Calculated properties

1. trigonal Mg2ZnO3 (P-3m1, no. 164), neutral magnesium on the zinc site, 48-atom cell, chemical potentials of the pure elements: r2SCAN+D3(BJ) (remark: doubtful: it includes the strain energy of another functional's geometry) defect formation enthalpy ΔHf -2.98 eV
2. roquesite (CuInS2), (110) surface plane, 5.8-Å-thick slab: DFT-r2SCAN CBM depth below vacuum 4.11 eV [experiment: CuInS2 (chalcopyrite, I-42d): electron affinity 4.04 eV]
3. WMoSe3Te (P3m1), Fe substituting for Mo (next to 6 Se), 1 in 6: DFT-PBE cell spin magnetic moment 0.000 μB, highest spin magnetic moment among all atomic sites 0.000 μB
4. Si3Ge3N8 (C2): DFT-PBE volume 10.6 Å³ per atom
5. trigonal W2Ti2C3Si (P-3m1, no. 164), substitutional niobium impurity at the tungsten site (6-fold site), Nb doping level: 8.33%: DFT-PBEsol average DOS within approximately ±0.4 eV of the Fermi level 0.396 states/eV per atom
6. (11-20) rhombohedral Sn2SiC surface (R3m, no. 160), 5.8-Å-thick slab: DFT-r2SCAN E_surf 0.78 J m-2
7. ordered Ga0.5Al0.5Te, 2D form: DFT-r2SCAN mean 2D Young's modulus 62.95 N/m
8. cubic CdTe: DFT-PBE calculated direct gap Eg,dir 0.635 eV [experiment: band gap 1.5 eV (zinc blende)]
9. rhombohedral InGaAsBi (R3m, no. 160), substitutional zinc impurity at the indium site, on 1 of 7 sublattice sites: PET-MAD-S 1.6+D3(BJ) (machine-learned potential) ΔE_sub 0.27 eV
10. hexagonal LiC6 (P6/mmm, no. 191), neutral carbon vacancy, C-rich chemical potentials, 42 atoms per supercell, biaxial ε∥ = -3% in (0001): PW91 (remark: doubtful: it includes the strain energy of another functional's geometry) defect formation enthalpy ΔHf 4.35 eV
11. hexagonal TaSiC2 (P63mc, no. 186), neutral lithium in an interstitial position, calculated in a cell of 32 atoms: rSCAN average DOS within approximately ±0.4 eV of the Fermi level 0.327 states/eV per atom
12. Mg3ZnCd2S3Se3 (P31m): DFT-PBE electron effective mass 0.15 m₀
13. BeLa3PS4 (P-43m), Al substituting for Be, 1 in 4: DFT-PBEsol unit-cell parameter a 6.102 Å, mean dopant-site bond length (CN = 4) 2.216 Å, relative change in volume per atom 1.415 %
14. cubic ordered InSb0.75As0.25 (P-43m, no. 215), neutral arsenic on the antimony site, 32-atom cell, chemical potentials of the pure elements: DFT-PBE defect formation enthalpy ΔHf -0.18 eV
15. SnO2, slab cut parallel to the (110) plane, ~7 Å thick: HSEsol calculated energy band gap 2.90 eV
16. epsilon-Ti2N (P42/mnm), (100) surface, 7.4 Å film: PET-MAD-S 1.6 (machine-learned potential) E_surf 2.91 J m-2
17. AlAs, (110) film, about 10 Å thick, with Sb for the outermost As: BLYP+D3(BJ) ionization potential 4.33 eV
18. monoclinic InGa5Te5Se (Cm, no. 8): PBE+D3(BJ) formation enthalpy -0.34 eV/atom
19. ordered GeS0.5Se0.5, neutral sulfur on the selenium site in a sheet, 36-atom cell, chemical potentials of the pure elements: DFT-r2SCAN (remark: doubtful: it includes the strain energy of another functional's geometry) defect formation enthalpy ΔHf -0.19 eV
20. (100) tetragonal AgCuIn4 surface (I422, no. 97), 13.5-Å-thick slab: PBE+D3(BJ) work function 3.97 eV
21. (10-10) wurtzite AlN surface (P63mc, no. 186), 16.2-Å-thick slab: DFT-PBE CBM depth below vacuum 2.89 eV [experiment: AlN (wurtzite, P63mc): electron affinity 1.9 eV (298 K)]
22. trigonal TaNbN (P31m, no. 157), substitutional fluorine impurity at the nitrogen site (site 2 of 2), on 1 of 9 sublattice sites: DFT-PBE (remark: doubtful: it includes the strain energy of another functional's geometry) ΔE_sub 2.74 eV
23. trigonal ordered GaTe0.5Se0.5 (P-3m1, no. 164), 2D form, 2-layer-thick film: r2SCAN+D3(BJ) calculated energy band gap 1.46 eV [experiment: GaTe0.5Se0.5 (alloy, monoclinic, C2/m): band gap 1.8 eV (nanostructure, photoluminescence)]
24. MoSSe (Cm), neutral Mo vacancy (next to 2 S and 4 Se), 24-atom cell, from the pure elements: MACE-MPA-0+D3(BJ) (machine-learned potential) defect formation enthalpy ΔHf 4.26 eV